Simulation summary

HgPbS2 (space group No. 166), pressurized to 8 GPa / DFT-LDA / volumetric change -8.270 %
KCuO (space group I4/mmm) / GGA-PBEsol / density 3.453 g/cc / mean nearest-neighbour distance 2.100 angstrom / lattice parameter along the a axis 9.160 angstrom / c lattice constant 5.440 angstrom / average nearest-neighbor distance at the 4-coordinate K site 2.699 angstrom [lab value: a = 9.35, c = 5.44 Å (diffraction); KCuO (KAgO type, I-4m2): density 3.32 g/cm³ (X-ray density)]
Cu2MgSe2 (space group No. 115) / PET-MAD-S 1.6 (machine-learned potential) (remark: without LO-TO splitting) / highest optical phonon frequency at Γ 288 1/cm
PbSnGe2 (space group No. 25), (100) in-plane biaxial strain of -2.4% / GGA-PBEsol / density of electronic states g(E) within roughly 0.2 eV on either side of the Fermi level 0.176 states/eV per atom / average in-plane normal stress (+ tensile, − compressive) -1.671 GPa
SrHI (space group No. 129) / DFT-LDA / computed band gap 2.83 eV
SnGe (space group No. 194), pressurized to 6 GPa / MS2 / V/N 21.5 Å³/atom
Sn5MgO6 (space group No. 8) / PBE+D3(BJ) / conduction-band effective mass 0.31 m_0
ZnCa2N2 (space group No. 139), ε_[110] = -1.2%, uniaxial / PET-MAD-S 1.6 (machine-learned potential) / V/N 15.8 Å³/atom [lab value: unstrained ZnCa2N2 (I4/mmm): volume 16.26 Å³/atom (diffraction)]
AgScRb2Cl6 (space group No. 123), ε_[110] = +3%, uniaxial / HSE / computed band gap 3.21 eV
Al3P2As (space group No. 156) / PBE+D3(BJ) / ⟨ε∞⟩ 8.507
Cd6SSe4Te (space group P3m1) / GGA-PBE (remark: without LO-TO splitting) / highest optical phonon frequency at Γ 259 1/cm
SnSiSSe3, ultrathin sheet, in-plane εxx = εyy = +1.2% / r²SCAN (remark: doubtful) / conduction band minimum below the vacuum level 5.67 eV
HfBaSi3O9 (space group No. 188), (0001) in-plane biaxial strain of +0.8% / r²SCAN / lattice parameter along the a axis 6.818 angstrom / c lattice constant 9.947 angstrom / density 4.513 g/cc / mean nearest-neighbour distance 1.736 angstrom / shortest center-to-vertex distance in the Ba coordination polyhedron 2.800 angstrom / maximum distance from Ba to its first-shell neighbors 2.800 angstrom [lab value: unstrained HfBaSi3O9 (P-6c2): a = 6.773, c = 10.005 Å (diffraction)]
NbTaSiGe (space group Pmmm) / PET-MAD-S 1.6 (machine-learned potential) (remark: without LO-TO splitting) / highest optical phonon frequency at Γ 345 1/cm
P2O2Se (space group I4/mmm) / MACE-MPA-0 (machine-learned potential) / lowest ω_opt(Γ) (< 0 if imaginary) -377.1 1/cm
SnTi2Pb3O9 (space group No. 99) / rSCAN / computed band gap 1.98 eV
face-centered cubic Ir / r²SCAN (remark: doubtful) / V/N 14.3 Å³/atom [lab value: volume 14.15 Å³/atom (diffraction)]
HfO2 (space group No. 29) / DFT-LDA / computed band gap 4.25 eV [lab value: HfO2 (phase not stated): band gap 6.0 eV (gate dielectric)]
ZnS (space group No. 156), ε_[1-100] = +2.4%, uniaxial / PET-OMat-S (machine-learned potential) / V/N 20.4 Å³/atom [lab value: unstrained ZnS (8-layer polytype, P63mc): volume 19.71 Å³/atom (diffraction)]
Al2CoRu (space group No. 225) / r²SCAN / average Fermi velocity 5.998 10⁵ m/s
SnCdCu2O4 (space group No. 164) / r²SCAN / net magnetic moment μ 0.07 μ_B/atom
Ga3PAs2 (space group No. 8), Imm2 site ordering / r²SCAN / energy relative to the Cm ordering -2.029 meV atom⁻¹
InSbTe3 (space group C2), on the lattice of BiSbTe3 / DFT-LDA / mean nearest-neighbour distance 2.893 angstrom / average nearest-neighbor distance at the 6-coordinate In site 3.075 angstrom
TiCaO3 (space group No. 99) / AM05 / E_f -3.31 eV/atom [lab value: TiCaO3 (Pnma): formation enthalpy -1660.6 kJ/mol (298 K)]
ZrHfO4 (space group No. 115) / DFT-LDA / computed band gap 4.21 eV
cubic PbCsF3, ε_[111] = +1%, uniaxial / HSE06@PBE / computed direct band gap 3.299 eV
MoWS2Te2 (space group No. 8), +1.5% biaxial strain parallel to (100), zero out-of-plane strain / HSE06@PBE / computed band gap 1.12 eV
ScInAl2N4 (space group I-4), +1% biaxial strain in the (001) plane / GGA-PBE / out-of-plane strain ε⊥ for the (001) orientation -1.395 %
BiNdNaI (space group No. 123) / GGA-PBE (remark: doubtful: the run may have ended in a false, metastable or unconverged electronic or spin state) / net magnetic moment μ 0.80 μ_B/atom
TiSi (space group No. 65) / MACE-MPA-0 (machine-learned potential) / V/N 14.4 Å³/atom
Ni6PtPd (space group No. 25), ferromagnetically ordered / DFT-LDA / computed band gap 0.00 eV
SnGe3S2Se2 (space group No. 6), ε_[010] = +1.2%, uniaxial / GGA-PBEsol / conduction-band effective mass 0.21 m_0